| Formula | System | Theory | Unit cell dimension a [angstrom] | Density [g/cc] | ⟨dNN⟩ [angstrom] | Shortest Sb nearest-neighbour distance [angstrom] | d_max from Sb to its first coordination shell [angstrom] | ⟨ε⊥⟩ [%] | measured |
|---|---|---|---|---|---|---|---|---|---|
| cubic BiBa2SbO6 | [111] axis strained uniaxially by +1% | PBE | 8.684 | 7.115 | 2.260 | 2.023 | 2.023 | -0.328 | unstrained BiBa2SbO6 (Fm-3m): a = 8.579 Å (diffraction) |